revPBE run on TlCl in F-43m finished: calculated E_gap = 3.42 eV; vs measured: TlCl (Pm-3m): band gap 3.2 eV (single crystal, luminescence excitation spectra)
LAK run on ZrHfCN in R3m, with the lattice vectors of ZrTaCN finished: calculated E_gap = 0.00 eV
HSE06 hybrid DFT run on Hf2GeTiO8 in C222, with the lattice vectors of Hf2ZrTiO8 finished: calculated E_gap = 4.31 eV
DFT-LDA run on wurtzite ZnO in P63mc finished: calculated E_gap = 0.71 eV; vs measured: band gap 3.37 eV (powder, 10 K, photoluminescence)
HSE06@PBE run on PbSnF4 in C222_1, biaxially strained by +2% in the (010) plane finished: calculated E_gap = 4.21 eV; vs measured: unstrained PbSnF4 (fluorite, Fm-3m): band gap 3.5 eV (quenched to room temperature)
HSE06 hybrid DFT run on CoTiF6 in Fm-3m, biaxially strained by -1.5% in the (001) plane (remark: not the ground state) finished: calculated E_gap = 3.11 eV
DFT (PBE) run on TaNb3N4 in P-6m2, +1.6% [11-20] uniaxial strain finished: calculated E_gap = 0.00 eV
r2SCAN meta-GGA run on HfNbN2 in C2/m, +1.2% [100] uniaxial strain finished: calculated E_gap = 0.00 eV